Formula	Symmetry	System	Theory	Remark	Result	experiment
AlCa$_3$O	Pm-3m, no. 221	-	AM05	-	softest optical mode frequency at q = 0 (negative if unstable) 147.1 cm⁻¹	-
ZnSn3	I4/mmm	-	PBEsol	-	formation energy 0.09 eV/atom	-
In$_3$ZnCa$_2$	Cm, no. 8	-	SevenNet-0 (machine-learned potential)	-	softest optical mode frequency at q = 0 (negative if unstable) 49.90 cm⁻¹	-
NiSi	P4/nmm	-	r2SCAN	without LO-TO splitting	highest Γ-point phonon frequency 423 cm⁻¹	NiSi (Pnma): highest zone-centre phonon = 398 cm⁻¹ (film, Raman scattering at room temperature)
Ba$_3$S$_2$Se	P-3m1, no. 164	-	revTPSS	-	electron effective mass m* 0.42 mₑ	-
chalcopyrite InLiS$_2$	I-42d, no. 122	-	TASK	-	hole effective mass m$_h$* harmonically averaged over directions 0.827 mₑ	-
Ni$_4$Mn$_3$Co	P4/mmm, no. 123	-	BLYP	not the ground state	N(E) within ~0.2 eV of E$_F$ 1.320 states/eV per atom; spin polarization P close to the Fermi level 11.82 %; largest atomic spin magnetic moment 1.701 Bohr magnetons	-
SrSiN$_2$	Cmce, no. 64	-	r2SCAN	-	hole effective mass m$_h$* harmonically averaged over directions 0.865 mₑ	-
PbGe$_2$Si$_5$	Pmm2, no. 25	-	HSE06	-	K$_0$ 78 GPa	-
SrRhSi6	P4/mmm	-	PBEsol	-	intrinsic resistivity at 300 K 15.9 μΩ-cm	-
InCl$_2$Br	C2/m, no. 12	+4.5% shear, axes [010] and [001]	rVV10	-	softest optical mode frequency at q = 0 (negative if unstable) 52.24 cm⁻¹	-
ordered Mg$_{0.75}$Zn$_{0.25}$O	Pmm2, no. 25	+1.5% equibiaxial strain in (001)	rigid-ion Morse (force field)	-	average volume per atom 11.3 Å^3/atom	-